Simulation summary

1. orthorhombic Tl2YNpO8 in Cmmm: r²SCAN volume 15 Å³/atom
2. tetragonal Ca4ScZn5 in P4/mmm: r²SCAN volume 23 Å³/atom
3. trigonal Ni2IrZn6 in P-3m1: r²SCAN volume 13 Å³/atom
4. triclinic C20H22CuO4 in P-1: r2SCAN+rVV10 volume 9 Å³/atom; vs experiment: volume 9.38 Å³/atom (200 K, diffraction)
5. tetragonal Rb2TcBr2Cl4 in I4/mmm: r2SCAN+rVV10 volume 28 Å³/atom
6. orthorhombic Ca3Rh6Si5 in Pmmn: r²SCAN volume 17 Å³/atom
7. rhombohedral Y8AsP3S4 in R-3m: r²SCAN volume 22 Å³/atom
8. orthorhombic MgZn2Br6·6H2O in Immm: r2SCAN+rVV10 volume 15 Å³/atom
9. CaMgAu2Zn2 in P-3m1: r²SCAN volume 20 Å³/atom
10. ZrNbGe in I4/mmm: r²SCAN volume 19 Å³/atom
11. tetragonal La4Mg in I4/m: r²SCAN volume 34 Å³/atom
12. rhombohedral CsMn(NO2)3 in R3: r2SCAN+U volume 14 Å³/atom
13. hexagonal Ho3CuGeS7 in P63: r²SCAN volume 20 Å³/atom
14. tetragonal LaYRh4Si4 in P4/mmm: r²SCAN volume 17 Å³/atom
15. monoclinic Na3CePa2Se6 in C2/m: r2SCAN+rVV10 volume 26 Å³/atom
16. monoclinic K3AcNp2Te6 in C2/m: r2SCAN+rVV10 volume 38 Å³/atom
17. tetragonal CsInCl4 in I41/a: r2SCAN+rVV10 volume 35 Å³/atom
18. rhombohedral Ba6IrPdAu2 in R3: r²SCAN volume 41 Å³/atom
19. triclinic MgV4S8 in P-1: r²SCAN volume 18 Å³/atom
20. tetragonal Ca5AuZn4 in P4/mmm: r²SCAN volume 24 Å³/atom
21. Ba2SbO5 in Pnma: r²SCAN volume 16 Å³/atom
22. orthorhombic HfZr2Sb3 in Cmcm: r²SCAN volume 23 Å³/atom
23. tetragonal Li2HfZrIr2Ge2 in P-4m2: r²SCAN volume 15 Å³/atom
24. tetragonal SmAgS2 in P43212: r²SCAN volume 24 Å³/atom
25. monoclinic Sc2IrGe3 in Cm: r²SCAN volume 18 Å³/atom
26. trigonal Ta3SeI4Br3 in P3m1: r2SCAN+rVV10 volume 29 Å³/atom
27. monoclinic K3Ni2PaO6 in C2/m: r2SCAN+U volume 14 Å³/atom
28. orthorhombic SrCoN in Pnma: r²SCAN volume 18 Å³/atom
29. CsYbS2 in P63/mmc: r2SCAN+rVV10 volume 28 Å³/atom
30. rhombohedral RbNa2PuI6 in R3: r2SCAN+rVV10 volume 42 Å³/atom
31. rhombohedral YSc2Rh9 in R-3m: r²SCAN volume 16 Å³/atom
32. tetragonal Hf2Al3Ge3 in P-4m2: r²SCAN volume 17 Å³/atom